Simulation summary

WC run on hexagonal GeSb2Te4 (remark: doubtful: it includes the strain energy of another functional's geometry) finished: E_f = 0.0 eV atom⁻¹ [measured: formation enthalpy = -79.14 kJ/mol, or -0.1172 eV/atom (layered tetradymite-like, 298 K, silver-saturated, extrapolated from 455-505 K, EMF of galvanic cells)]
GGA-PBE run on Bi2OSe2, 2D sheet, lattice fixed to that of Bi2OS2 finished: CBM depth below vacuum = 4.0 eV
GGA-PBEsol run on InAl5N6 (space group P3m1), under +1.8% shear between [1-100] and [11-20] finished: strain energy per atom = 1.186 meV per atom, shear component of the stress tensor = 1.877 GPa
SevenNet-0 (machine-learned potential) run on Pt3PdGe2Si2 (space group Pm), +2% isotropic strain within the (001) plane finished: strain energy per atom = 3.532 meV per atom, mean in-plane normal stress in the tension-positive convention = 1.680 GPa
GGA-PBEsol run on ordered In0.5Al0.5Sb (space group P3m1) finished: lowest q = 0 optical phonon frequency ν_opt (minus sign if imaginary) = 35.71 cm-1
r²SCAN run on CuAl3 (space group Pm-3m) finished: isotropic aggregate V_S = 3.305 km s⁻¹, Debye temperature from elastic wave velocities = 449.5 K
PW91 run on ordered Ba0.5Ca0.5TiO3 (space group P4mm), lattice fixed to that of BaSrTi2O6 finished: calculated lowest direct band-gap energy E_dir = 2.330 eV
GGA-PBEsol run on 2H-AlCuO2 (space group P6_3/mmc), 3 GPa finished: cell volume per atom = 10 Å3/atom [measured: AlCuO2 (P63/mmc) at ambient pressure: volume = 9.99 Å³/atom (diffraction)]
MACE-MPA-0 (machine-learned potential) run on NaFeAs (space group P4/nmm), ε_biax = +2.4% in the (001) plane, all other strains zero finished: strain energy per atom = 8.291 meV per atom, mean in-plane normal stress in the tension-positive convention = 3.062 GPa
GGA-PBEsol run on Mg3Zn2CdO6 (space group Pm) finished: calculated lowest direct band-gap energy E_dir = 1.123 eV
PBE+U run on ordered Na0.75Li0.25V2O4 (space group Pm) finished: E_f = -2.5 eV atom⁻¹
PET-OMat-S (machine-learned potential) run on TiNbRu2 (space group P4/mmm), uniaxial ε_[110] = -2.25%, ε_⊥ = 0 (remark: without LO-TO splitting) finished: maximum zone-center phonon frequency (no LO-TO splitting) = 300 cm-1